Computed values

rMS-RPBEl run on Ba₂GeP₂ (P2₁/c) (remark: doubtful: it includes the strain energy of another functional's geometry) finished: E_f = -0.92 eV per atom
SevenNet-l3i5 (machine-learned potential) run on Pt₅CaSb (P1̄), Sn substitutional on Sb, 1 in 6 finished: substitutional energy = -0.19 eV
DFT-LDA run on WTa (P1̄) (remark: doubtful: it includes the strain energy of another functional's geometry) finished: E_f = -0.06 eV per atom
r2SCAN+D3(BJ)-ATM run on NbPd9Ag2 (P4/mmm), Li substituting for Ag, 1 in 4 finished: substitutional energy = -0.80 eV
DFT (r2SCAN) run on Ga₅IrTi (P4/mmm), Si substitutional on Ga (11-fold site), 10% Si finished: c-axis lattice parameter = 6.375 Å, mean distance between the dopant and its 11 nearest neighbours = 2.761 Å, relative change in volume per atom = -0.460 %
optB88-vdW run on TiHf₂SiGe (Pmc2₁) finished: E_f = -0.67 eV per atom
SevenNet-l3i5 (machine-learned potential) run on B1 scandium arsenide finished: cell volume per atom = 20.7 Å³ per atom; vs expt.: volume 20.39 Å³/atom (diffraction)
TASK run on NaHClBr (Cm), (010) surface, 4.4 Å film (remark: doubtful: the result may have an error that comes from the set-up or the analysis) finished: computed band gap = 7.47 eV